DFT results

When K2Ni3O4 (C2/c) is calculated with PBE+U, the unit cell dimension a is 14.52 Å, the cell length b is 6.405 Å, the c-axis lattice parameter is 5.799 Å and the β angle of the conventional unit cell is 101.4 °.

We ran SevenNet-0 (machine-learned potential) on Pt8Al2Te (P4/mmm) (remark: without LO-TO splitting) and found that its highest optical phonon frequency at Γ is 210 cm⁻¹.

When InAl3O6 (Cm) is calculated with DFT (PBEsol), the theoretical bandgap is 3.1 eV.

We ran DFT (PBE) on Zr3NbTi4Si8 (Pmm2) ((010) in-plane biaxial strain of +1.6%) and found that its unit cell dimension a is 3.799 Å, its cell length b is 7.520 Å, its c-axis lattice parameter is 9.154 Å, its density ρ is 4.971 g cm⁻³, its mean distance to the closest neighbouring atom is 2.645 Å and its smallest first-neighbour distance of titanium is 2.594 Å.

When carbon (Fd-3m) (under biaxial strain of +3% in the (001) plane, other dimensions fixed) is calculated with DFT (LDA), the theoretical bandgap is 3.4 eV. In experiments on unstrained C (diamond II, Fd-3m), the band gap is 5.47 eV.

When monoclinic Ba2BiSbO6 is calculated with DFT (r2SCAN), the density ρ is 7.405 g cm⁻³, the mean distance to the closest neighbouring atom is 2.180 Å, the unit cell dimension a is 10.47 Å, the cell length b is 6.042 Å, the c-axis lattice parameter is 6.096 Å and the β angle of the conventional unit cell is 125.3 °.

When PtCoSi4 (R-3m) (under an applied pressure of 10 GPa) is calculated with DFT (r2SCAN), the DOS near E_F (about ±0.2 eV) is 0.176 states/eV per atom.

We ran DFT (PBEsol) on Cu2GaAlO4 (P-3m1) (under biaxial strain of +2% in the (0001) plane, other dimensions fixed) and found that its m_e* is 0.52 m_0.

We ran DFT (r2SCAN) on palladium (Fm-3m) and found that its mean atomic volume is 15 A^3/atom. Measurements on it find a volume of 14.75 Å³/atom (diffraction).

When Ca2CoVO6 (Cm) is calculated with PBE+U, the formation energy per atom is -2.5 eV/atom.

We ran DFT (PBEsol) on CaPdF6 (R-3) (-2% biaxial strain in the (0001) plane) and found that its strain-induced change in total energy is 1.733 meV per atom and its average of the two in-plane principal stresses (tension taken as positive) is -0.474 GPa.

When beta-tin nitride is calculated with PW91 (remark: doubtful: the gap is so narrow that the bands may be crossed or inverted), the theoretical minimum direct band gap is 0.111 eV. In the lab, Sn3N4 (γ, spinel, Fd-3m) shows a band gap of 1.55 eV.

When CsBiSeTe (Pmm2) is calculated with DFT (LDA) (remark: doubtful: it includes the strain energy of another functional's geometry), the formation energy per atom is -0.4 eV/atom.

We ran DFT (PBEsol) on rubidium graphite (P6/mmm) and found that its mean atomic volume is 13 A^3/atom.

We ran DFT (PBEsol) on Ba6AgIn (P-6m2) (under an applied pressure of 1.5 GPa) (remark: doubtful) and found that its c-axis lattice parameter is 5.802 Å, its mean distance to the closest neighbouring atom is 3.586 Å and its smallest first-neighbour distance of indium is 3.580 Å.

We ran DFT (r2SCAN) on rutile molybdenum dioxide (relaxed from rutile at 5 GPa) and found that its DOS near E_F (about ±0.2 eV) is 0.198 states/eV per atom, its spin polarisation of the electronic states near the Fermi level is 100 % and its highest spin magnetic moment among all atomic sites is 1.899 Bohr magnetons.